Computed values

As measured, FeF2 (P42/mnm) has a highest magnon energy of 9.79 meV (by inelastic neutron scattering). As measured, FeF2 (phase not stated) has a Curie-Weiss temperature of -117 K (body-centred tetragonal magnetic ion lattice).
Q: What does r2SCAN+U+rVV10 fit to orders give for FeF2 [C2/m] (transition: Curie)?
A: The θCW (fit to energies of magnetic configurations) is -81 K, the spin-wave bandwidth from exchange constants fitted to magnetic orderings is 16 meV and the spin wave stiffness coefficient from exchange constants fitted to spin configurations is 80 meV Å².

In experiments on MnBr2 (P-3m1), the Curie-Weiss temperature is -2 K.
Task: estimate the r2SCAN+rVV10 fit to orders result for MnBr2 [P-3m1] (transition: Néel).
Answer: θCW (fit to energies of magnetic configurations) -29 K